{"compound": "HfO4Si", "space_group": "P2, No. 3", "method": "DFT-PBEsol", "ρ [g/cm³]": 4.550, "nearest-neighbor distance averaged over all atoms [angstrom]": 1.709, "lattice constant a [angstrom]": 5.580, "cell length b [angstrom]": 5.762, "cell length c [angstrom]": 9.345, "lattice parameter β (conventional cell) [degrees]": 99.57, "measured": "HfO4Si (phase not stated): density = 6.97 g/cm³"}
{"compound": "AlIn2N3", "space_group": "Imm2, No. 44", "system": "under uniaxial strain of -1.2% in the [001] direction", "method": "SevenNet-l3i5+D3(BJ) (machine-learned potential)", "E_strained − E_unstrained [meV atom⁻¹]": 0.550, "uniaxial stress (tension positive) [GPa]": -1.067}
{"compound": "Bi2CrS2Te2", "system": "2D sheet", "method": "DFT-PBE", "magnetic moment [μB/atom]": 0.57}
{"compound": "wurtzite AsB", "method": "DFT-PBEsol", "average volume per atom [Å^3/atom]": 13.6, "measured": "AsB (F-43m): volume = 13.63 Å³/atom (diffraction)"}
{"compound": "AgCsP2S6", "space_group": "Imm2, No. 44", "method": "DFT-PBEsol", "remark": "doubtful", "direction-averaged hole mass m_h (harmonic mean) [m0]": 1.466}
{"compound": "Co3Fe", "space_group": "P-6m2, No. 187", "method": "DFT-PBE", "near-Fermi-level density of states (DOS, window half-width ≈ 0.2 eV) [states/eV per atom]": 1.058, "⟨v_F⟩ [10⁵ m/s]": 2.569, "spin polarisation in the vicinity of the Fermi level [%]": -63.27, "maximum local spin moment [μB]": 2.431, "ħω_p (directional average) [eV]": 5.425, "intraband plasma frequency ω_p (E ∥ ab) [eV]": 5.439}
{"compound": "CdSnTe4Tl2", "space_group": "I-42m, No. 121", "system": "under uniaxial strain of -0.75% in the [110] direction", "method": "MACE-MPA-0 (machine-learned potential)", "average volume per atom [Å^3/atom]": 35.1, "measured": "unstrained CdSnTe4Tl2 (I-42m): volume = 32.02 Å³/atom (175 K, diffraction)"}
{"compound": "ordered Hf0.25Ti0.75N", "space_group": "P4/mmm, No. 123", "system": "+3% equibiaxial strain in (100)", "method": "DFT-PBE", "near-Fermi-level density of states (DOS, window half-width ≈ 0.2 eV) [states/eV per atom]": 0.440, "E_strained − E_unstrained [meV atom⁻¹]": 28.39, "mean in-plane stress σ_∥ (positive = tensile) [GPa]": 14.32}
{"compound": "CNa6Te", "space_group": "P-6m2, No. 187", "method": "DFT-PBEsol", "average volume per atom [Å^3/atom]": 24.9}
{"compound": "InS", "system": "2D sheet, -1.5% in-plane uniaxial strain perpendicular to the shortest lattice vector", "method": "MACE-MPA-0 (machine-learned potential)", "E_strained − E_unstrained [meV atom⁻¹]": 1.410, "uniaxial stress as force per unit width (positive for tension) [N/m]": -0.886}
{"compound": "Au5Hg", "space_group": "P3m1, No. 156", "method": "DFT (r2SCAN)", "theoretical band gap [eV]": 0.00}
{"compound": "In3AlO6", "space_group": "R3", "system": "+1.8% shear strain between [1-100] and [0001]", "method": "PBE0@PBE", "theoretical lowest direct band-gap energy E_dir [eV]": 3.855}
{"compound": "ordered Ge0.5Si0.5O2", "space_group": "Cc, No. 9", "system": "constrained to the SnSiO4 lattice", "method": "mBJ", "CBM effective mass [m0]": 0.66}
{"compound": "Ba2TiSnO6", "space_group": "P4mm", "system": "+2% biaxial strain in the (001) plane", "method": "hybrid DFT (HSE06)", "theoretical lowest direct band-gap energy E_dir [eV]": 3.907}
{"compound": "Cu2InScO4", "space_group": "P-3m1", "method": "DFT-PBE", "Poisson's ratio (Voigt–Reuss–Hill average)": 0.355, "speed of sound (longitudinal, polycrystalline) [km s⁻¹]": 5.851, "transverse sound velocity v_t of the polycrystalline aggregate [km s⁻¹]": 2.772, "elastic Debye temperature θ_D [K]": 388.3}
{"compound": "Ca2MgH4P2O10", "space_group": "P-1", "system": "+2% biaxial strain in the (001) plane, other dimensions held", "method": "DFT-PBEsol", "direction-averaged hole mass m_h (harmonic mean) [m0]": 3.073, "E_strained − E_unstrained [meV atom⁻¹]": 4.185, "mean in-plane stress σ_∥ (positive = tensile) [GPa]": 3.812}